First-principles data

DFT-HSE06 run on BaF5H6N3Zn3 (P1, no. 1) finished: calculated Eg (direct) = 4.85 eV, ρ = 3.15 g cm⁻³
DFT-HSE06 run on LiTlBaMgMoO4(PO4)2 (P-3) finished: calculated Eg (direct) = 4.33 eV, calculated band gap in the presence of spin-orbit coupling = 4.28 eV
DFT-HSE06 run on Al2WO6 (P-31m) finished: calculated Eg (direct) = 4.27 eV
DFT-HSE06 run on CsBa2TcO6 (P21/c) finished: calculated Eg (direct) = 2.45 eV
DFT-HSE06 run on scandium gallium oxide Sc3Ga5O12 (Ia-3d, no. 230) finished: calculated Eg (direct) = 5.45 eV
DFT-HSE06 run on F11H8N3O2Zn8 (Pm, no. 6) finished: calculated Eg (direct) = 4.87 eV, ρ = 3.69 g cm⁻³, formation energy with respect to competing phases = 19 meV per atom
DFT-HSE06 run on PbSnO3 (R-3) finished: calculated Eg (direct) = 4.40 eV, calculated band gap in the presence of spin-orbit coupling = 4.16 eV; vs observed: PbSnO3 (Fd-3m): band gap = 2.8 eV (powder, UV-vis diffuse reflectance)
DFT-HSE06 run on cesium copper hafnium selenide CsCuHfSe3 (Cmcm, no. 63) finished: calculated Eg (direct) = 1.20 eV, calculated band gap in the presence of spin-orbit coupling = 1.15 eV, ρ = 6.28 g cm⁻³, formation energy with respect to competing phases = -13 meV per atom; vs observed: band gap = 1.2 eV (powder, diffuse reflectance)
DFT-HSE06 run on B6O12W (R-3, no. 148) finished: calculated Eg (direct) = 5.14 eV, calculated band gap in the presence of spin-orbit coupling = 4.87 eV
DFT-HSE06 run on BrLa2O4Y (P4/mmm, no. 123) finished: calculated Eg (direct) = 4.26 eV
r²SCAN+rVV10 run on Bi5Te6 (Cm), no spin finished: calculated Eg (direct) = 0.71 eV
DFT-HSE06 run on CuMgSi2O6 (P21/c) finished: calculated Eg (direct) = 4.08 eV
r²SCAN+rVV10 run on CaLu2ZrTe6 (Fdd2) finished: calculated Eg (direct) = 0.50 eV
DFT-HSE06 run on ordered Mg0.5Zn0.5As (P21/c, no. 14) finished: calculated Eg (direct) = 1.51 eV, calculated band gap in the presence of spin-orbit coupling = 0.98 eV
DFT-r2SCAN run on Mg2TeS (I-42d) finished: calculated Eg (direct) = 3.12 eV, calculated band gap in the presence of spin-orbit coupling = 3.01 eV
DFT-HSE06 run on niobium iridium silicide NbIrSi (F-43m, no. 216) finished: calculated Eg (direct) = 1.75 eV, calculated band gap in the presence of spin-orbit coupling = 1.13 eV
DFT-HSE06 run on BiB3O6 (Pca21) finished: calculated Eg (direct) = 5.47 eV, calculated band gap in the presence of spin-orbit coupling = 4.35 eV, ρ = 6.36 g cm⁻³, formation energy with respect to competing phases = 10 meV per atom; vs observed: BiB3O6 (C2): band gap = 4.55 eV (single crystal); BiB3O6 (C2): density = 4.896 g/cm³
DFT-HSE06 run on yttrium bismuth oxide YBi3O6 (Ia-3, no. 206) finished: calculated Eg (direct) = 3.66 eV
DFT-HSE06 run on As2Ca3CdS2Zn (R3m, no. 160) finished: calculated Eg (direct) = 1.77 eV
DFT-HSE06 run on AsRbS2Y2 (P-3m1, no. 164) finished: calculated Eg (direct) = 2.35 eV, calculated band gap in the presence of spin-orbit coupling = 1.27 eV
DFT-HSE06 run on cesium yttrium oxide CsYO2 (P63/mmc, no. 194) finished: calculated Eg (direct) = 4.50 eV, calculated band gap in the presence of spin-orbit coupling = 4.21 eV, ρ = 5.74 g cm⁻³, formation energy with respect to competing phases = -25 meV per atom
DFT-HSE06 run on potassium arsenide KAs (P212121, no. 19) finished: calculated Eg (direct) = 1.33 eV, calculated band gap in the presence of spin-orbit coupling = 1.32 eV
DFT-r2SCAN run on Al2CuLiS3Se2Zn (C2221, no. 20) finished: calculated Eg (direct) = 1.92 eV, calculated band gap in the presence of spin-orbit coupling = 1.87 eV
DFT-HSE06 run on N2OTi2 (P1, no. 1) finished: calculated Eg (direct) = 2.10 eV